| crystal | symmetry | system | method | remark | result | experiment |
|---|---|---|---|---|---|---|
| Fe3Ir8 | C2/m | +3.38% shear strain between [001] and [010] | r²SCAN | doubtful | energy relative to the unstrained structure 9.615 meV per atom; shear stress component 6.654 GPa | - |
| Ag2CdSiS3Te | Cm, #8 | ε_biax = +2.4% in the (001) plane, all other strains zero | HSE06 | - | calculated band gap 1.4 eV | - |
| Nb2CuCS2 | P3m1 | - | r²SCAN | - | bulk modulus 165 GPa | - |
| sinoite (disilicon dinitride oxide) | - | - | r²SCAN | - | volume 12 A^3/atom | volume = 11.82 Å³/atom (diffraction) |